Relaxed structures from a DFT study of K on Li's site in LiNbO3 (R3c)

They can include metastable forms and reference structures, such as a clean host or a free molecule. Learned potentials proposed many of the starting structures, and made any amorphous part.

A periodic cell (KLi37Nb38O114, charge +4), relaxed in r2SCAN with forces of up to 0.16 eV/Å left:
190
Lattice="7.7065 10.3818 4.6279 12.8441 -1.4831 -4.6279 -5.1376 11.8649 -4.6279" pbc="T T T"
O 8.395 8.977 -7.665
O 6.121 10.506 -7.648
O 8.598 11.723 -7.608
Li 5.143 8.896 -6.907
Li 10.27 8.917 -6.924
Li 7.707 13.357 -6.912
Nb 10.296 5.996 -6.261
Nb 2.557 10.358 -6.204
Nb 7.71 10.373 -6.206
Nb 10.232 14.875 -6.238
O 12.121 3.15 -5.401
O 9.305 4.59 -5.353
O 11.951 5.803 -5.359
O 9.564 7.483 -5.357
O 1.582 8.985 -5.352
O 6.702 9.006 -5.361
O -0.814 10.2 -5.382
O 4.248 10.199 -5.363
O 4.11 13.473 -5.354
O 9.301 13.473 -5.371
O 6.81 14.656 -5.354
O 11.786 17.86 -5.38
O 6.816 5.72 -5.345
O 4.46 7.453 -5.344
O 11.845 9.017 -5.347
O 9.374 10.197 -5.334
O 1.866 11.884 -5.332
O 7.024 11.921 -5.347
O 12.156 11.922 -5.335
O 11.958 14.684 -5.347
O 9.561 16.367 -5.342
Li 12.872 16.358 -4.655
Li 10.353 3.038 -4.601
Li 2.572 7.436 -4.613
Li 7.684 7.432 -4.601
Li 12.848 7.436 -4.622
Li 0.031 11.798 -4.558
Li 10.268 11.846 -4.609
Li 5.138 11.864 -4.607
Li 7.704 16.321 -4.605
Nb 7.827 4.449 -3.987
Nb 12.784 13.44 -4.003
Nb 12.838 4.466 -3.929
Nb 0.008 8.901 -3.921
Nb 5.149 8.912 -3.909
Nb 10.268 8.886 -3.907
Nb 2.532 13.321 -3.915
Nb 7.708 13.34 -3.916
Nb 10.301 17.799 -3.909
Nb 15.439 17.832 -3.925
Nb 10.179 -0.063 -3.806
Nb -2.568 13.439 -3.779
O 5.787 1.532 -3.102
O 6.024 4.262 -3.065
O 3.286 5.988 -3.059
O 13.542 6.009 -3.068
O 1.016 7.549 -3.052
O 13.753 8.719 -3.068
O 16.163 10.427 -3.067
O 6.032 13.164 -3.053
O 16.328 13.168 -3.077
O 3.231 14.885 -3.098
O 8.396 14.887 -3.056
O -1.788 14.96 -3.064
O 1.014 16.433 -3.068
O 6.135 16.434 -3.074
O 16.427 16.443 -3.075
O 8.604 17.602 -3.061
O 8.5 -0.121 -3.019
O 10.965 1.501 -2.996
O 3.481 3.052 -3.039
O 8.7 3.064 -3.049
O 13.846 3.101 -3.049
O 11.169 4.256 -3.045
O 8.398 5.963 -3.025
O 11.268 7.53 -3.047
O 6.155 7.552 -3.039
O -1.68 8.747 -3.048
O 3.469 8.718 -3.046
O 8.599 8.711 -3.01
O 0.659 10.447 -3.035
O 5.836 10.445 -3.046
O 10.934 10.439 -3.04
O -1.639 12.01 -2.981
O 3.546 11.974 -3.044
O 8.709 11.989 -3.035
O 13.834 11.967 -3.043
O 0.853 13.157 -3.049
O 11.177 13.183 -3.042
O 13.556 14.859 -3.032
O 11.287 16.421 -3.039
O 13.753 17.61 -3.017
O 3.469 17.666 -3.027
O 10.971 19.336 -3.033
Li 12.773 10.323 -2.363
Li 10.259 14.847 -2.381
Li 15.45 14.839 -2.369
Li 7.632 1.496 -2.275
Li 10.306 5.93 -2.345
Li 15.402 5.925 -2.318
Li 5.175 6.012 -2.314
Li -0.014 6.083 -2.303
Li 2.562 10.37 -2.329
Li 7.711 10.395 -2.337
Li 0.053 14.84 -2.342
Li 5.135 14.818 -2.345
Li 7.821 19.217 -2.324
Nb 5.156 3.085 -1.814
Nb 0.065 3.267 -1.825
Nb 15.301 11.843 -1.836
Nb 5.352 20.597 -1.841
Nb 10.297 2.891 -1.627
Nb 2.575 7.419 -1.615
Nb 7.712 7.408 -1.592
Nb 12.866 7.373 -1.622
Nb 17.888 7.391 -1.617
Nb -0.007 11.863 -1.581
Nb 5.116 11.867 -1.626
Nb 10.283 11.876 -1.615
Nb 2.55 16.311 -1.634
Nb 7.719 16.337 -1.632
Nb 12.887 16.363 -1.639
O 2.713 0.551 -1.018
O 18.773 10.996 -1
O 3.991 1.3 -0.798
O 6.674 2.685 -0.751
O 6.701 6.028 -0.763
O 11.84 6.045 -0.75
O 4.257 7.205 -0.754
O 12.224 8.975 -0.822
O 11.977 11.684 -0.783
O 17.474 11.728 -0.809
O 4.454 13.409 -0.76
O 6.705 14.976 -0.809
O 4.273 16.155 -0.798
O 1.557 20.369 -0.764
O 4.413 4.441 -0.741
O 9.554 4.486 -0.743
O 1.576 6.066 -0.739
O 14.528 7.218 -0.727
O 9.391 7.261 -0.705
O 7.032 8.934 -0.667
O 1.903 8.968 -0.743
O 4.163 10.494 -0.728
O 9.287 10.536 -0.682
O 14.524 10.484 -0.749
O 1.681 11.69 -0.724
O 6.798 11.674 -0.718
O 14.867 13.33 -0.736
O 9.577 13.391 -0.698
O 1.576 14.938 -0.743
O 11.893 14.916 -0.738
O 9.407 16.13 -0.743
O 1.932 17.81 -0.692
O 7.028 17.862 -0.739
O 4.181 19.594 -0.712
O 1.43 2.778 -0.617
O 17.297 8.888 -0.608
Li 10.358 8.939 -0.188
Li 7.637 13.368 -0.165
Li 12.942 13.283 -0.148
Li 2.589 13.36 -0.144
Li 7.623 4.371 -0.043
Li 2.548 4.487 0.009
Li 15.399 8.844 0.007
Li 5.123 8.864 -0.004
Li 5.133 17.848 -0.014
Nb 10.207 5.795 0.608
Nb 12.935 10.34 0.623
Nb 5.139 14.934 0.628
Nb 10.409 14.883 0.581
Nb 5.128 5.929 0.697
Nb 2.559 10.364 0.676
Nb 7.678 10.383 0.673
O 11.2 10.101 1.381
O 6.212 13.563 1.392
O 3.454 5.76 1.579
O 11.04 7.402 1.573
O 5.797 7.459 1.556
O 3.554 8.999 1.57
O 13.858 8.985 1.566
O 8.641 14.794 1.587
O 5.833 16.422 1.561
O 8.716 9.172 1.748
O 6.047 10.185 1.65
O 8.268 11.932 1.687
Li 10.235 11.779 1.827
Li 5.216 11.93 1.856
Li 7.673 7.457 2.331
K 7.818 10.617 4.023

A periodic cell (KLi37Nb38O114, charge -1, atomic moments summing to 0.9 μB), relaxed in r2SCAN:
190
Lattice="7.7065 10.3818 4.6279 12.8441 -1.4831 -4.6279 -5.1376 11.8649 -4.6279" pbc="T T T"
O 8.363 8.909 -7.654
O 6.114 10.547 -7.637
O 8.663 11.686 -7.646
Li 5.141 8.911 -6.938
Li 10.27 8.893 -6.936
Li 7.71 13.338 -6.937
Nb 7.7 10.38 -6.255
Nb 10.285 5.938 -6.229
Nb 2.58 10.393 -6.237
Nb 10.264 14.838 -6.23
O 12.156 3.154 -5.359
O 9.289 4.57 -5.353
O 6.818 5.777 -5.361
O 11.953 5.807 -5.35
O 9.578 7.476 -5.364
O 1.612 9.002 -5.355
O 6.711 9.023 -5.357
O -0.79 10.14 -5.387
O 4.255 10.214 -5.357
O 9.383 10.19 -5.366
O 7.038 11.924 -5.357
O 12.141 11.913 -5.356
O 9.286 13.458 -5.358
O 11.947 14.658 -5.354
O 9.546 16.347 -5.352
O 11.737 17.854 -5.395
O 4.449 7.47 -5.345
O 11.865 9.015 -5.339
O 1.875 11.919 -5.343
O 4.149 13.466 -5.338
O 6.815 14.668 -5.324
Li 10.295 2.967 -4.619
Li 2.577 7.414 -4.608
Li 7.701 7.427 -4.613
Li 12.855 7.417 -4.601
Li 0.01 11.845 -4.615
Li 5.152 11.869 -4.615
Li 10.263 11.851 -4.616
Li 7.697 16.319 -4.598
Li 12.824 16.323 -4.628
Nb 10.255 0.033 -3.915
Nb 12.822 4.429 -3.931
Nb 7.715 4.453 -3.923
Nb 0.024 8.894 -3.917
Nb 5.143 8.909 -3.917
Nb 10.259 8.898 -3.922
Nb 2.578 13.333 -3.921
Nb 7.715 13.338 -3.914
Nb -2.513 13.356 -3.898
Nb 12.828 13.358 -3.924
Nb 15.396 17.749 -3.902
Nb 10.28 17.793 -3.92
O 5.819 1.546 -3.054
O 6.026 4.297 -3.066
O 13.514 6.015 -3.054
O 1.008 7.518 -3.05
O -1.667 8.723 -3.051
O 13.73 8.732 -3.054
O 13.799 11.971 -3.064
O 16.29 13.166 -3.05
O 3.276 14.871 -3.052
O 8.581 17.603 -3.057
O 8.542 -0.165 -3.04
O 10.938 1.561 -2.963
O 3.547 3.075 -3.025
O 8.685 3.106 -3.021
O 13.834 3.08 -3.042
O 11.161 4.29 -3.004
O 3.265 6 -3.048
O 8.395 5.998 -3.044
O 6.131 7.54 -3.042
O 11.246 7.539 -3.041
O 3.468 8.734 -3.044
O 8.589 8.727 -3.03
O 0.698 10.427 -3.024
O 5.833 10.441 -3.032
O 10.941 10.438 -3.036
O 16.106 10.435 -3.023
O -1.547 11.966 -3.015
O 3.568 11.972 -3.037
O 8.696 11.973 -3.033
O 0.908 13.163 -3.026
O 6.038 13.16 -3.037
O 11.152 13.18 -3.043
O -1.843 14.907 -3.041
O 8.4 14.873 -3.035
O 13.52 14.88 -3.032
O 1 16.416 -3.047
O 6.122 16.425 -3.044
O 11.256 16.428 -3.029
O 16.41 16.391 -3.049
O 3.45 17.628 -3.016
O 13.714 17.608 -3.017
O 10.964 19.328 -3.041
Li 7.706 1.485 -2.304
Li 5.139 5.945 -2.309
Li 10.268 5.937 -2.292
Li 15.361 5.902 -2.315
Li -0.002 5.972 -2.288
Li 2.578 10.377 -2.297
Li 7.707 10.381 -2.292
Li 12.822 10.369 -2.307
Li 0.012 14.824 -2.297
Li 5.153 14.818 -2.303
Li 10.273 14.831 -2.296
Li 15.408 14.826 -2.301
Li 7.756 19.249 -2.308
Nb 0.035 3.075 -1.679
Nb 17.876 7.371 -1.667
Nb 5.244 20.691 -1.659
Nb 5.178 2.979 -1.618
Nb 10.292 2.96 -1.596
Nb 2.574 7.416 -1.603
Nb 7.703 7.407 -1.602
Nb 12.836 7.387 -1.615
Nb -0.005 11.863 -1.595
Nb 5.137 11.862 -1.594
Nb 10.283 11.868 -1.602
Nb 15.365 11.89 -1.614
Nb 2.567 16.267 -1.611
Nb 7.721 16.314 -1.606
Nb 12.847 16.322 -1.596
O 2.299 0.085 -0.781
O 4.444 4.521 -0.758
O 4.255 7.233 -0.75
O 12.163 8.956 -0.76
O 14.395 10.479 -0.76
O 6.71 14.953 -0.75
O 4.268 16.13 -0.752
O 1.497 20.208 -0.784
O 4.253 1.673 -0.651
O 1.637 2.75 -0.693
O 6.851 2.798 -0.739
O 9.571 4.523 -0.71
O 6.716 6.029 -0.74
O 11.838 6.045 -0.728
O 1.602 6.065 -0.709
O 14.5 7.248 -0.716
O 9.375 7.252 -0.71
O 7.006 8.938 -0.702
O 17.345 8.913 -0.677
O 1.89 8.969 -0.741
O 4.162 10.495 -0.711
O 9.288 10.524 -0.682
O 19.281 10.885 -0.737
O 1.694 11.691 -0.723
O 6.814 11.685 -0.705
O 11.959 11.701 -0.74
O 4.442 13.402 -0.734
O 9.579 13.399 -0.709
O 14.687 13.443 -0.749
O 1.563 14.904 -0.741
O 11.853 14.937 -0.725
O 9.398 16.136 -0.739
O 7.023 17.835 -0.719
O 4.141 19.467 -0.699
O 16.933 11.745 -0.624
O 1.897 17.721 -0.647
Li 2.564 4.442 0.016
Li 7.705 4.444 0.016
Li 5.127 8.865 -0.002
Li 10.306 8.903 -0.009
Li 15.42 8.9 0.021
Li 2.565 13.348 0.018
Li 12.841 13.348 0.017
Li 7.686 13.363 -0.008
Li 5.138 17.807 0.015
Nb 5.124 5.896 0.686
Nb 10.248 5.89 0.697
Nb 2.545 10.407 0.7
Nb 7.705 10.354 0.694
Nb 12.876 10.365 0.68
Nb 10.309 14.832 0.694
Nb 5.124 14.86 0.692
O 5.789 7.454 1.516
O 11.184 10.167 1.512
O 6.144 13.501 1.517
O 3.449 5.743 1.58
O 10.995 7.448 1.565
O 3.52 8.989 1.56
O 13.837 9.003 1.582
O 8.595 14.704 1.563
O 5.826 16.382 1.586
O 8.704 9.039 1.655
O 6.039 10.177 1.675
O 8.314 11.866 1.727
Li 7.658 7.405 2.314
Li 10.292 11.818 2.312
Li 5.164 11.901 2.317
K 7.692 10.405 4.099

A periodic cell (KLi37Nb38O114, charge +1, atomic moments summing to 0.9 μB), relaxed in r2SCAN:
190
Lattice="7.7065 10.3818 4.6279 12.8441 -1.4831 -4.6279 -5.1376 11.8649 -4.6279" pbc="T T T"
O 6.115 10.544 -7.66
O 8.363 8.908 -7.636
O 8.666 11.688 -7.639
Li 5.14 8.913 -6.93
Li 10.266 8.895 -6.931
Li 7.717 13.341 -6.932
Nb 10.283 5.946 -6.23
Nb 2.576 10.374 -6.226
Nb 7.705 10.375 -6.241
Nb 10.268 14.852 -6.209
O 12.144 3.138 -5.379
O 9.579 7.473 -5.357
O 6.704 9.027 -5.357
O -0.79 10.161 -5.389
O 4.254 10.209 -5.358
O 9.374 10.196 -5.354
O 1.888 11.915 -5.35
O 7.029 11.929 -5.369
O 4.139 13.467 -5.358
O 9.285 13.469 -5.361
O 11.76 17.862 -5.382
O 9.273 4.575 -5.348
O 6.804 5.766 -5.346
O 11.945 5.794 -5.344
O 4.446 7.465 -5.336
O 1.604 9 -5.347
O 11.854 9.018 -5.341
O 12.148 11.922 -5.35
O 6.802 14.666 -5.34
O 11.946 14.668 -5.34
O 9.554 16.365 -5.341
Li 10.279 2.977 -4.622
Li 2.575 7.411 -4.605
Li 7.693 7.429 -4.612
Li 12.848 7.428 -4.604
Li 0.018 11.839 -4.596
Li 5.149 11.864 -4.612
Li 10.266 11.857 -4.612
Li 7.702 16.317 -4.6
Li 12.836 16.313 -4.618
Nb 10.247 0.015 -3.913
Nb 7.733 4.459 -3.94
Nb 12.835 4.457 -3.905
Nb 0.016 8.89 -3.906
Nb 5.138 8.909 -3.911
Nb 10.264 8.899 -3.911
Nb 2.564 13.326 -3.911
Nb 7.707 13.335 -3.914
Nb -2.504 13.41 -3.854
Nb 12.827 13.355 -3.913
Nb 10.275 17.792 -3.906
Nb 15.382 17.754 -3.886
O 5.81 1.537 -3.052
O 13.53 6.007 -3.051
O 13.738 8.72 -3.053
O 13.811 11.98 -3.057
O 3.259 14.882 -3.065
O 16.415 16.4 -3.055
O 8.569 -0.169 -3.045
O 10.951 1.564 -3.021
O 3.535 3.069 -3.032
O 8.677 3.098 -3.033
O 13.834 3.091 -3.038
O 6.012 4.278 -3.048
O 11.156 4.282 -3.034
O 3.256 5.984 -3.043
O 8.386 5.99 -3.038
O 1.004 7.522 -3.044
O 6.136 7.547 -3.037
O 11.257 7.536 -3.045
O -1.673 8.721 -3.042
O 3.462 8.725 -3.038
O 8.59 8.719 -3.032
O 0.682 10.433 -3.029
O 5.829 10.442 -3.033
O 10.948 10.439 -3.04
O 16.104 10.44 -3.029
O -1.571 11.984 -3.004
O 3.557 11.973 -3.035
O 8.693 11.975 -3.041
O 0.89 13.166 -3.034
O 6.028 13.16 -3.043
O 11.149 13.174 -3.042
O 16.286 13.171 -3.047
O -1.81 14.941 -3.033
O 8.387 14.88 -3.041
O 13.517 14.883 -3.028
O 1.006 16.438 -3.043
O 6.121 16.425 -3.049
O 11.258 16.43 -3.025
O 3.466 17.644 -3.017
O 8.588 17.6 -3.046
O 13.717 17.609 -3.005
O 10.968 19.333 -3.041
Li 7.698 1.474 -2.307
Li 10.276 5.943 -2.321
Li 15.376 5.918 -2.307
Li -0.01 5.979 -2.297
Li 5.137 5.97 -2.313
Li 2.566 10.375 -2.296
Li 7.708 10.382 -2.301
Li 12.832 10.371 -2.322
Li 0.034 14.839 -2.283
Li 5.14 14.814 -2.3
Li 10.263 14.827 -2.306
Li 15.4 14.83 -2.315
Li 7.799 19.232 -2.309
Nb 5.313 20.609 -1.757
Nb 5.173 3.022 -1.674
Nb 10.287 2.935 -1.615
Nb -0.002 3.091 -1.636
Nb 2.563 7.423 -1.597
Nb 7.702 7.416 -1.593
Nb 12.843 7.401 -1.608
Nb 17.876 7.362 -1.646
Nb -0.014 11.865 -1.587
Nb 5.131 11.865 -1.594
Nb 10.274 11.871 -1.601
Nb 15.385 11.893 -1.619
Nb 2.567 16.277 -1.606
Nb 7.712 16.306 -1.6
Nb 12.833 16.314 -1.588
O 2.438 0.223 -0.888
O 12.171 8.962 -0.771
O 14.41 10.483 -0.764
O 19.34 10.798 -0.784
O 4.265 16.134 -0.753
O 1.507 20.25 -0.766
O 4.196 1.591 -0.688
O 1.598 2.779 -0.657
O 6.792 2.776 -0.732
O 4.433 4.493 -0.734
O 9.56 4.511 -0.732
O 6.709 6.039 -0.738
O 11.84 6.042 -0.741
O 1.576 6.064 -0.715
O 4.249 7.216 -0.749
O 14.507 7.24 -0.714
O 9.381 7.252 -0.712
O 17.337 8.931 -0.703
O 1.885 8.963 -0.733
O 7.019 8.95 -0.696
O 4.155 10.493 -0.717
O 9.274 10.507 -0.715
O 1.685 11.688 -0.724
O 6.81 11.691 -0.707
O 11.951 11.699 -0.741
O 16.982 11.734 -0.661
O 4.439 13.406 -0.733
O 9.572 13.4 -0.715
O 14.695 13.429 -0.736
O 1.563 14.926 -0.735
O 11.839 14.934 -0.718
O 6.701 14.952 -0.743
O 9.387 16.133 -0.728
O 1.916 17.754 -0.656
O 7.023 17.845 -0.723
O 4.165 19.545 -0.691
Li 10.309 8.922 -0.076
Li 7.67 4.431 0.015
Li 2.549 4.47 0.017
Li 5.124 8.868 -0.006
Li 15.42 8.892 0.011
Li 12.835 13.34 -0.024
Li 2.56 13.351 0.011
Li 7.678 13.369 -0.003
Li 5.138 17.807 0.026
Nb 10.234 5.84 0.653
Nb 5.116 5.912 0.699
Nb 2.553 10.411 0.701
Nb 7.699 10.393 0.708
Nb 12.898 10.367 0.663
Nb 10.288 14.84 0.699
Nb 5.118 14.86 0.695
O 5.79 7.47 1.529
O 11.186 10.143 1.463
O 6.135 13.506 1.528
O 3.449 5.759 1.59
O 11.028 7.429 1.551
O 3.536 8.997 1.563
O 13.852 9.003 1.579
O 8.583 14.694 1.572
O 5.817 16.382 1.59
O 8.705 9.079 1.682
O 6.062 10.193 1.667
O 8.357 11.916 1.656
Li 10.281 11.829 2.172
Li 7.657 7.433 2.312
Li 5.153 11.904 2.316
K 7.84 10.373 4.115

A periodic cell (KLi37Nb38O114, charge +3, atomic moments summing to 0.9 μB), relaxed in r2SCAN:
190
Lattice="7.7065 10.3818 4.6279 12.8441 -1.4831 -4.6279 -5.1376 11.8649 -4.6279" pbc="T T T"
O 8.409 11.975 -8.073
O 8.351 9.01 -7.729
O 6.084 10.529 -7.625
Li 5.083 8.9 -6.956
Li 10.243 8.947 -6.963
Li 7.613 13.507 -6.78
Nb 10.279 5.96 -6.24
Nb 2.549 10.31 -6.188
Nb 7.625 10.297 -6.234
Nb 10.278 14.817 -6.215
O 12.187 3.013 -5.362
O 9.309 4.548 -5.351
O 11.946 5.748 -5.361
O 6.847 5.759 -5.363
O 9.565 7.47 -5.36
O 11.83 9.014 -5.377
O -0.807 10.142 -5.381
O 4.259 10.171 -5.367
O 9.355 10.22 -5.439
O 7.049 11.924 -5.413
O 9.265 13.441 -5.386
O 11.756 17.864 -5.374
O 4.463 7.452 -5.339
O 1.598 8.949 -5.322
O 6.724 8.975 -5.329
O 1.921 11.889 -5.336
O 12.167 11.907 -5.338
O 4.143 13.455 -5.327
O 11.951 14.631 -5.339
O 6.793 14.657 -5.339
O 9.571 16.344 -5.335
Li 10.266 11.85 -4.658
Li 10.33 2.931 -4.628
Li 2.564 7.383 -4.595
Li 7.712 7.41 -4.559
Li 12.823 7.411 -4.614
Li 0.123 11.764 -4.635
Li 5.154 11.85 -4.62
Li 7.694 16.297 -4.604
Li 12.846 16.287 -4.636
O 12.62 0.599 -4.282
Nb -2.214 13.419 -4.159
Nb 7.812 4.459 -3.961
Nb 12.825 4.441 -3.9
Nb -0.007 8.871 -3.903
Nb 5.106 8.885 -3.882
Nb 10.266 8.907 -3.938
Nb 2.583 13.322 -3.89
Nb 7.707 13.311 -3.91
Nb 12.87 13.326 -3.903
Nb 10.251 17.766 -3.903
Nb 15.446 17.777 -3.941
Nb 10.147 0.013 -3.818
O 5.859 1.552 -3.071
O 3.593 3.075 -3.054
O 6.053 4.314 -3.093
O 3.286 5.998 -3.066
O 13.721 8.715 -3.05
O 10.951 10.444 -3.063
O 16.092 10.411 -3.058
O 10.945 19.347 -3.066
O 8.527 -0.163 -3.001
O 10.848 1.577 -2.98
O 8.668 3.091 -3.001
O 13.831 3.094 -3.028
O 11.153 4.258 -3.029
O 8.418 5.999 -3.041
O 13.508 5.993 -3.047
O 1.007 7.524 -3.036
O 6.134 7.537 -3.031
O 11.248 7.553 -3.049
O -1.691 8.717 -3.035
O 3.444 8.73 -3.019
O 8.593 8.724 -3.049
O 0.66 10.432 -3.05
O 5.834 10.425 -3.048
O -1.618 12.027 -3.027
O 3.562 11.958 -3.01
O 8.706 11.97 -3.029
O 13.871 11.977 -2.995
O 6.032 13.135 -3.046
O 16.362 13.124 -3.018
O 0.89 13.158 -3.041
O 11.182 13.162 -3.033
O -1.867 14.904 -3.049
O 3.283 14.855 -3.03
O 8.384 14.861 -3.044
O 13.543 14.871 -3.036
O 1.016 16.423 -3.024
O 6.128 16.418 -3.019
O 11.279 16.436 -3.032
O 16.419 16.413 -3.044
O 3.474 17.61 -2.99
O 8.578 17.594 -3.033
O 13.747 17.631 -3.016
Li 10.281 14.83 -2.389
Li 10.299 5.945 -2.29
Li 15.352 5.883 -2.307
Li 5.159 5.998 -2.293
Li -0.019 6.068 -2.292
Li 2.543 10.37 -2.298
Li 7.715 10.375 -2.337
Li 12.84 10.365 -2.312
Li 0.034 14.834 -2.25
Li 5.159 14.798 -2.277
Li 15.442 14.787 -2.348
Li 7.725 19.234 -2.309
Li 7.693 1.474 -2.23
Nb 0.294 3.255 -1.817
Nb 5.298 3.088 -1.724
Nb 17.872 7.303 -1.68
Nb 12.929 16.38 -1.654
Nb 5.244 20.71 -1.659
Nb 10.245 2.982 -1.553
Nb 2.565 7.396 -1.589
Nb 7.732 7.402 -1.598
Nb 12.832 7.396 -1.602
Nb 5.135 11.83 -1.597
Nb 15.462 11.83 -1.611
Nb -0.014 11.863 -1.605
Nb 10.313 11.86 -1.612
Nb 2.609 16.251 -1.568
Nb 7.726 16.283 -1.589
O 1.892 2.856 -0.859
O 2.202 0.11 -0.808
O 11.994 11.668 -0.752
O 11.931 14.917 -0.76
O 9.424 16.113 -0.761
O 1.519 20.165 -0.813
O 4.385 1.599 -0.721
O 6.871 2.804 -0.739
O 4.483 4.499 -0.749
O 9.555 4.538 -0.7
O 1.574 6.037 -0.72
O 6.733 6.044 -0.73
O 11.83 6.042 -0.731
O 4.247 7.209 -0.747
O 14.501 7.22 -0.722
O 9.383 7.255 -0.697
O 1.872 8.943 -0.73
O 7.033 8.955 -0.717
O 12.194 8.966 -0.743
O 17.541 8.96 -0.713
O 4.164 10.469 -0.71
O 9.313 10.511 -0.695
O 14.498 10.465 -0.709
O 17.21 11.592 -0.75
O 1.676 11.664 -0.734
O 6.839 11.677 -0.729
O 4.499 13.36 -0.681
O 9.62 13.387 -0.698
O 14.806 13.371 -0.723
O 1.582 14.887 -0.72
O 6.746 14.907 -0.699
O 4.285 16.072 -0.701
O 7.028 17.811 -0.703
O 4.156 19.458 -0.702
O 1.927 17.705 -0.61
Li 7.735 13.314 -0.146
Li 12.945 13.282 -0.078
Li 5.138 8.842 -0.031
Li 15.412 8.819 0.009
Li 10.331 8.906 -0.023
Li 2.596 13.32 0.015
Li 5.14 17.75 0.007
Li 2.605 4.508 0.054
Li 7.712 4.457 0.07
Nb 10.507 14.849 0.572
Nb 5.141 5.877 0.702
Nb 10.27 5.894 0.726
Nb 2.522 10.37 0.68
Nb 7.702 10.357 0.653
Nb 12.904 10.363 0.695
Nb 5.202 14.792 0.747
O 5.79 7.473 1.505
O 11.213 10.172 1.531
O 8.667 14.802 1.535
O 3.464 5.728 1.584
O 10.99 7.464 1.571
O 3.517 8.988 1.587
O 13.849 8.998 1.613
O 6.067 10.174 1.613
O 5.837 16.358 1.598
O 8.695 9.068 1.653
O 8.325 11.912 1.717
O 6.192 13.444 1.711
Li 5.069 11.832 2.161
Li 10.309 11.809 2.16
Li 7.675 7.395 2.272
K 7.553 10.415 3.852

A periodic cell (KLi15Nb16O48, charge +4), relaxed in r2SCAN with forces of up to 0.38 eV/Å left:
80
Lattice="-5.1376 -8.8986 0 -10.2753 0 0 -5.1376 -2.9662 -9.2559" pbc="T T T"
Li -7.788 -7.427 -9.224
Li -10.231 -3.044 -9.092
Nb -15.456 -6.205 -8.587
Nb -12.823 -10.49 -8.538
Nb -10.218 -5.944 -8.508
Nb -17.894 -10.281 -8.374
O -14.376 -7.51 -7.802
O -11.928 -6.178 -7.689
O -6.605 -2.915 -7.665
O -9.278 -10.735 -7.581
O -14.469 -10.61 -7.562
O -12.115 -8.907 -7.601
O -9.225 -7.312 -7.627
O -9.583 -4.422 -7.571
O -11.805 -2.819 -7.598
O -17.175 -8.786 -7.549
O -6.759 -6.095 -7.539
Li -10.199 -8.951 -6.974
O -14.453 -4.961 -6.993
Li -12.557 -4.476 -7.026
Li -7.678 -4.444 -6.975
Li -15.335 -8.953 -6.85
Nb -12.783 -7.537 -6.382
Nb -7.695 -7.387 -6.176
Nb -5.138 -2.967 -6.156
Nb -10.245 -2.95 -6.157
O -13.904 -5.737 -5.844
O -10.947 -10.336 -5.365
O -8.715 -8.797 -5.37
O -11.332 -4.365 -5.373
O -16.074 -10.33 -5.251
O -13.874 -8.661 -5.298
O -11.244 -7.584 -5.304
O -8.468 -5.863 -5.264
O -6.188 -4.322 -5.267
O -16.368 -7.575 -5.207
O -13.757 -3.093 -5.227
O -8.608 -3.102 -5.221
Li -10.389 -5.959 -4.766
Li -12.836 -10.294 -4.678
Li -7.686 -10.344 -4.592
Li -5.195 -5.918 -4.564
Nb -7.698 -4.534 -3.973
Nb -15.423 -8.877 -3.86
Nb -10.201 -8.93 -3.945
Nb -12.816 -4.356 -3.934
O -11.912 -9.201 -3.18
O -11.887 -5.857 -3.113
O -4.222 -4.712 -3.063
O -9.583 -7.368 -3.027
O -6.741 -5.8 -3.012
O -12.121 -2.948 -2.991
O -4.117 -1.396 -3.031
O -6.781 -9.123 -2.894
O -14.758 -7.365 -2.922
O -9.398 -4.545 -2.886
O -6.955 -2.987 -2.926
O -9.228 -1.25 -2.872
Li -12.83 -7.494 -2.755
Li -7.667 -7.428 -2.264
Li -5.03 -3.036 -2.305
Li -10.262 -2.832 -2.339
Nb -10.242 -5.887 -1.8
Nb -7.475 -1.626 -1.727
Nb -5.114 -5.841 -1.562
Nb -2.622 -1.536 -1.563
O -12.669 -8.366 -0.983
O -11.379 -7.624 -0.765
O -6.332 -7.083 -0.732
O -5.85 -4.326 -0.727
O -3.613 -2.934 -0.734
O -11.294 -1.968 -0.668
O -5.944 -1.64 -0.661
O -8.381 -8.919 -0.606
O -8.818 -6.251 -0.646
O -11.042 -4.58 -0.592
K -15.073 -8.928 -0.518
O -13.845 -6.127 -0.499
O -8.71 -2.537 -0.523
Li -7.678 -4.471 -0.015
